Si (No. 12), +1.2% (010) biaxial strain by DD-r²SCANH -> theoretical Eg 0.98 eV; vs observed: unstrained Si (phase not stated): band gap = 1.12 eV (298 K, indirect, bulk)
RbLi2CrO4 (I-42m), spins alternating (001) planes by v2-sregTM -> maximum local spin moment 0.886 Bohr magnetons
CoCu3Al4 (No. 123) by N12 -> electronic DOS in a window of about ±0.2 eV centered on the Fermi energy 0.317 states/eV per atom, spin polarisation near the Fermi level -18.18 %, maximum local spin moment 0.411 Bohr magnetons
Ba3NiNb2O9 (P-3m1), -2.25% uniaxial strain along [11-20] by LDA+U -> maximum local spin moment 1.708 Bohr magnetons; vs observed: unstrained Ba3NiNb2O9 (P-3m1): ordered moment = 1.81 μB (for Ni, 2 K, neutron powder diffraction)
CoPd4Zn (No. 123) by PET-OMat-S (machine-learned potential) -> V/N 14.4 Å3/atom
Al2TeSe, sheet by HSE -> theoretical Eg 2.34 eV
C18H12N4 (No. 2), +3% (001) biaxial strain, out-of-plane dimension fixed by vdW-DF2 (remark: doubtful) -> me* 1.73 m0
C10H8N2 (P21/c), +1% uniaxial strain along [001] by rVV10 -> theoretical direct gap Eg,dir 3.021 eV
Ta3V2Ni (No. 65) by WC -> theoretical Eg 0.00 eV
Sc3MnPd4 (No. 123) by GGA-PBEsol -> E_f -0.56 eV per atom
Mg3OSe2 (No. 71) by LDA (remark: doubtful: it includes the strain energy of another functional's geometry) -> E_f -1.61 eV per atom
LaVO4 (No. 88) by revPBE0 -> theoretical Eg 5.53 eV; vs observed: LaVO4 (P21/c): optical gap = 3.4 eV (roughly, from a Tauc plot that assumes an indirect gap, at room temperature, by diffuse reflectance, on a polycrystal)
MgRuCo2C (No. 123), +1.5% (001) biaxial strain by GGA-PBEsol -> a 3.832 Å, c-axis lattice parameter 3.949 Å, density 7.311 g/cm3, mean NN distance 2.086 Å, minimum first-shell distance around Ru 1.975 Å, longest Ru bond length in the first coordination shell 1.975 Å
Zr12Al5InN6 (No. 189) by r²SCAN -> V/N 16.6 Å3/atom
La2Cu2Cd (Immm) by r²SCAN -> density 7.265 g/cm3, mean NN distance 2.799 Å, a 4.626 Å, length of lattice vector b 6.091 Å, c-axis lattice parameter 8.392 Å, mean bond length between the Cd site and its 4 nearest neighbours 2.933 Å
NbVInC (No. 164) by HSE -> B0 164 GPa
ordered Ni3Si0.5Ge0.5 (No. 123), P4/mmm configuration, 33% heteroatomic pairs by GGA-PBEsol -> configurational energy (Fm-3m ordering taken as zero) -5.235 meV per atom
BiOF (No. 166), +3% shear, axes [1-100] and [0001] by PBEsol+D3 -> directional harmonic mean hole mass ⟨1/mh*⟩⁻¹ 1.528 m0, E_strained − E_unstrained 1.761 meV per atom, shear stress component 1.248 GPa
ZrIr2SiGe (I4mm), -4.5% uniaxial strain along [001], other dimensions held by GGA-PBEsol -> theoretical Eg 0.00 eV
Lu2AsTe (P63/mmc) by MACE-MPA-0 (machine-learned potential) -> softest optical mode frequency at q = 0 (negative if unstable) 37.23 cm-1
LiCrO2 (No. 12), +1.5% (001) biaxial strain by HSE -> theoretical Eg 4.73 eV
TiMo2S2Se4 (P3m1), -1% uniaxial strain along [1-100] by r²SCAN+D3(BJ) -> V/N 20.4 Å3/atom
V5Te2 (No. 139) by r²SCAN+D3(BJ) -> V/N 17.1 Å3/atom
Sn2Si5 (R3m) by PET-OMat-S (machine-learned potential) -> elastic stiffness constant C44 36.61 GPa, ν_VRH 0.239, empirical Vickers hardness estimate 6.151 GPa, polycrystalline P-wave velocity 5.697 km/s, transverse acoustic velocity vT in polycrystalline form 3.335 km/s, Debye temperature ΘD from the average sound velocity 379.2 K
rock-salt SnSe by rev-vdW-DF2 -> theoretical Eg 0.00 eV; vs observed: SnSe (phase not stated): band gap = 0.9 eV (indirect, bulk)
VFeIrNi (No. 47) by MACE-MPA-0 (machine-learned potential) -> B0 239 GPa
Sn4GePb3 (No. 156) by WC (remark: doubtful: it includes the strain energy of another functional's geometry) -> E_f 0.19 eV per atom
VMnFeGa (No. 216), [111] axis strained uniaxially by +1.2% by rVV10 -> electronic DOS in a window of about ±0.2 eV centered on the Fermi energy 0.706 states/eV per atom, mean Fermi speed 1.853 10⁵ m/s, spin polarisation near the Fermi level -84.62 %, maximum local spin moment 0.865 Bohr magnetons, MAE (positive for easy axis) 0.002 meV per atom, magneto-crystalline anisotropy energy (MAE) per volume (positive values favour an easy axis) 0.031 MJ/m³
YLuCl2Br4 (No. 5) by rev-vdW-DF2 -> E_f -2.23 eV per atom
Sc4AsTeSe3 (P1), Cm order by GGA-PBEsol -> V/N 22.5 Å3/atom
Co3NiCu2 (Amm2) by MACE-MPA-0 (machine-learned potential) -> softest optical mode frequency at q = 0 (negative if unstable) 144.7 cm-1
GaAl3SbAs3 (No. 156) by HSE -> theoretical direct gap Eg,dir 0.713 eV